| Crystal | Symmetry | Case | Theory | Remark | Result | experiment |
|---|---|---|---|---|---|---|
| Sc4Rh2CoPd | R-3m | (10-10) surface, 6.5 Å film | HISS | - | calculated band gap 0.00 eV | - |
| CaYO4 | Cm | (010) surface, 5.6 Å film | MACE-MPA-0 (machine-learned potential) | - | surface energy 0.81 J/m2 | - |
| YNb2Ru3 (110) surface | #123 | 6.7 Å film | r²SCAN | - | work function 4.08 eV | - |
| NbW2 | P-3m1 | (10-10) surface, 7.8 Å film | MACE-MPA-0 (machine-learned potential) | - | surface energy 3.19 J/m2 | - |
| Ni3V2O8 | Cmce | Cu substituting for Ni (site 2 of 2), 1 in 6 | r²SCAN | - | substitution energy 1.33 eV | - |
| BaMgBiF (100) surface | #129 | 13.9 Å film | PET-MAD-S 1.6 (machine-learned potential) | - | surface energy 0.65 J/m2 | - |
| chalcopyrite magnesium silicon arsenide | - | iron replacing silicon (Fe_Si), 1 in 8 | PBEsol+U | - | net spin moment of the cell 4 μB; largest spin moment on one atom 3.551 μB | - |
| wurtzite GaN | P63mc | Cu substituting for Ga, 1 in 18 | GGA-PBEsol | - | calculated widest gap near the Fermi level 1.273 eV; calculated gap between filled and empty levels 0.000 eV | undoped GaN (2H, P63mc): band gap 3.39 eV (direct) |
| ordered Zr4PtIn1.5Ga1.5 | #139 | - | HSE | - | formation energy -0.61 eV/atom | - |
| MgTe | R-3m | - | HSE06+D3 | - | calculated band gap 2.86 eV | MgTe (F-43m): band gap 3.6 eV |
| CV2 | P-3m1 | Sn substituting for V, 8.33% Sn | GGA-PBEsol | doubtful: the average over energy may be far from the value at the Fermi level itself, and can even change the other way | density of states within about 0.4 eV of the Fermi level 0.618 states/eV per atom | - |
| ScTaCo2Bi2 | Pmn21 | - | GGA-PBEsol | - | bulk modulus 131 GPa | - |